Cu₂Mn₃O₈ (C2/m, No. 12) by r²SCAN+U -> effective mass of holes in the b direction 6.0 m_e, mh* (⊥ bc plane) 7.0 m_e, effective mass of holes in the c direction 34 m_e
Cs₂LiAsS₄ (Cmc2₁, No. 36) by r²SCAN+rVV10 -> hole effective mass along a 0.54 m_e, effective mass of holes in the c direction 3.8 m_e, effective mass of holes in the b direction 21 m_e
Bi2O2Se (I4/mmm) by r2SCAN -> valence-band hole effective mass within the ab plane 0.43 m_e, effective mass of holes in the c direction 31 m_e; vs experiment: hole mass = 2.41 m_e (single crystal, longitudinal, ARPES)
PbPuO₄ (Pbcm, No. 57) by r2SCAN -> effective mass of holes in the c direction 4.4 m_e, hole effective mass along a 27 m_e, effective mass of holes in the b direction 28 m_e